We ran Stillinger-Weber (force field) on Cd2 Hg1 S1 Te2 [#44] ([001] axis strained uniaxially by -0.8%) and found that its volume is 30.6 A^3/atom. As measured, unstrained Cu1 S2 Sc1 (P3m1) has a smallest direct gap of 2.3 eV (optical absorption). We ran GW (G₀W₀@LDA) on Cu1 S2 Sc1 [#156] (uniaxial strain ∥ [0001]: -2.4%, transverse dimensions constant) and found that its calculated minimum direct band gap is 2.619 eV. In experiments on unstrained AlSb (F-43m), the highest zone-centre phonon is 319 cm⁻¹ (infrared reststrahlen reflectivity). When wurtzite AlSb (ε_biax = -0.75% in the (10-10) plane) is calculated with PBEsol (remark: without LO-TO splitting), the highest Γ-point phonon frequency is 324 cm-1. When Eu1 Mn1 Sb2 [#139] is calculated with PBE (remark: not the ground state), the calculated band-gap energy is 0.00 eV.